{"compound": "(100) tetragonal GaAl2As3 surface", "space_group": "#119", "system": "slab thickness = 8.0 Å", "method": "PBE", "E_vac − E_VBM [eV]": 5.22}
{"compound": "Y2ScAlO6", "space_group": "R-3", "system": "neutral Sc vacancy, 40-atom cell, from the pure elements", "method": "r2SCAN", "formation enthalpy [eV]": 13.78}
{"compound": "(110) tetragonal ordered Hf0.5Zr0.5N surface", "space_group": "#123", "system": "slab thickness = 4.6 Å", "method": "PBE", "DOS within ~0.2 eV of E_F [states/eV per atom]": 0.509}
{"compound": "orthorhombic PtNiGeSi", "space_group": "#31", "method": "PET-OMat-S (machine-learned potential)", "atomic volume [A^3/atom]": 14.6}
{"compound": "(110) tetragonal ZrAlC2 surface", "space_group": "#123", "system": "slab thickness = 4.6 Å", "method": "PBEsol", "calculated VBM–CBM gap [eV]": 0.00}
{"compound": "rhombohedral ordered ZnS0.5Se0.5", "space_group": "#160", "system": "neutral missing Zn atom (next to 3 S and 1 Se), 28-site supercell", "method": "PBE", "remark": "doubtful: the moment doesn't fit the electron count, so bands are partly filled on this k-mesh", "total spin moment per cell [μB]": 0.522, "largest on-site spin moment [μB]": 0.077}
{"compound": "Pb4SSe3", "space_group": "R-3m", "system": "Sb substituting for Se (site 1 of 2), 1 in 12", "method": "PBEsol", "a-axis lattice constant [Å]": 4.274, "unit-cell parameter c [Å]": 42.10, "doped-site bond distance d_avg, averaged over the 6 nearest neighbours [Å]": 3.066, "per-atom volume change ΔV/V_0 [%]": 0.152}
{"compound": "rhombohedral Mg3CdPb2O8", "space_group": "#166", "method": "LDA", "atomic volume [A^3/atom]": 12.3}
{"compound": "(001) pyrite-type palladium diselenide surface", "system": "slab thickness = 6.2 Å", "method": "PBEsol", "remark": "doubtful", "DOS within ~0.2 eV of E_F [states/eV per atom]": 0.281}
{"compound": "tetragonal CoNiSi4", "space_group": "#123", "system": "neutral Co on the Si site, 24-atom supercell, referenced to the pure elements", "method": "PBEsol", "formation enthalpy [eV]": 1.38}
{"compound": "Co3Se4", "space_group": "C2/m", "system": "(001) surface, 10.6 Å film", "method": "LDA", "E_surf [J/m²]": 1.45}
{"compound": "InGaSe2", "space_group": "R3m", "system": "sheet, 3 layers", "method": "PBEsol+D3(BJ)", "remark": "doubtful", "electron affinity (EA) [eV]": 4.95}
{"compound": "trigonal Mg2H2O3", "space_group": "#164", "system": "2D sheet, 2 layers thick", "method": "LDA", "E_vac − E_VBM [eV]": 3.86}
{"compound": "monoclinic SnGe4C", "space_group": "#8", "method": "PBEsol", "a-axis lattice constant [Å]": 20.33, "b lattice parameter [Å]": 3.850, "unit-cell parameter c [Å]": 6.706, "mass per unit volume [g cm⁻³]": 5.644, "mean NN distance [Å]": 2.262, "lattice parameter β (conventional cell) [deg]": 109.2}
{"compound": "Sn3TeSe5", "system": "2D sheet", "method": "PBEsol+D3(BJ)", "hole effective mass (harmonic mean over directions) [m_e]": 0.375}
{"compound": "MgZn2S3", "space_group": "R3m", "system": "(11-20) surface, 5.8 Å film", "method": "PBEsol", "electron affinity (EA) [eV]": 3.29}
{"compound": "trigonal ZrPtSe3Te", "space_group": "#156", "system": "neutral Se on the Pt site, 24-site supercell", "method": "r2SCAN+D3(BJ)", "average outward breathing displacement of the defect's nearest neighbours [Å]": 0.150, "largest atomic shift in the host crystal [Å]": 0.199}
{"compound": "monoclinic ordered MgSe0.4Te0.6", "space_group": "#12", "method": "r2SCAN", "calculated largest energy gap near the Fermi level [eV]": 0.996, "calculated gap between the highest occupied and lowest unoccupied levels [eV]": 0.996}
{"compound": "triclinic Pb2Al3GaO8", "space_group": "#1", "method": "LDA", "mixing enthalpy with respect to Ama2 PbGa2O4 and Ama2 PbAl2O4 [meV per atom]": 3.339}
{"compound": "thenardite (disodium sulfate)", "space_group": "#70", "system": "substitutional Cd impurity at the Na site, 1 of 8 replaced", "method": "PBEsol", "substitution energy [eV]": 3.84}
{"compound": "tetragonal ordered Sn0.5Si0.5O2", "space_group": "#141", "method": "PBE", "calculated VBM–CBM gap [eV]": 1.96}
{"compound": "In3AlGa2P5As", "space_group": "P1", "method": "PBE", "conduction-band effective mass [m_e]": 0.08}
{"compound": "MgAl3B8", "space_group": "P6/mmm", "method": "PET-MAD-S 1.6 (machine-learned potential)", "formation enthalpy [eV per atom]": -0.12}
{"compound": "hexagonal W3AlC2", "space_group": "#194", "system": "substitutional Ga impurity at the Al site, Ga doping level: 16.7%", "method": "LDA", "a-axis lattice constant [Å]": 3.031, "unit-cell parameter c [Å]": 18.34, "doped-site bond distance d_avg, averaged over the 12 nearest neighbours [Å]": 2.894, "per-atom volume change ΔV/V_0 [%]": -0.187}
{"compound": "(001) orthorhombic chromium monoboride surface", "system": "slab thickness = 8.7 Å", "method": "LDA", "remark": "doubtful", "vacuum work function [eV]": 4.95, "experimental value": "CrB (Cmcm): work function = 3.03 eV (298 K)"}
{"compound": "trigonal ordered MoS1.5Se0.5", "space_group": "#164", "system": "neutral missing Se atom, 36-site supercell", "method": "HSE06@PBE", "calculated largest energy gap near the Fermi level [eV]": 0.825, "calculated gap between the highest occupied and lowest unoccupied levels [eV]": 0.825, "experimental value": "MoS1.5Se0.5 (alloy, P63/mmc): optical gap = 1.79 eV (1 layer, photoluminescence)"}
{"compound": "rhombohedral PbCdSSe", "space_group": "#160", "method": "LDA", "calculated largest energy gap near the Fermi level [eV]": 0.527, "calculated gap between the highest occupied and lowest unoccupied levels [eV]": 0.527}
{"compound": "(10-10) hexagonal NbSiC2 surface", "space_group": "#186", "system": "slab thickness = 11.1 Å", "method": "PBEsol", "vacuum work function [eV]": 4.24}
{"compound": "orthorhombic GaBAs2", "space_group": "#31", "method": "PET-MAD-S 1.6 (machine-learned potential)", "highest phonon frequency at q = 0 for the cell used in the calculation [cm^-1]": 630.0}
{"compound": "tetragonal PtPdSi", "space_group": "#119", "method": "MACE-MPA-0 (machine-learned potential)", "remark": "doubtful", "atomic volume [A^3/atom]": 15.6}
{"compound": "(100) tetragonal boron thiophosphate surface", "space_group": "#82", "system": "slab thickness = 10.6 Å", "method": "SevenNet-0+D3(BJ) (machine-learned potential)", "E_surf [J/m²]": 0.57}
{"compound": "orthorhombic InGaAl10As12", "space_group": "#38", "method": "RPBE+D3", "remark": "doubtful", "conduction-band effective mass [m_e]": 0.33}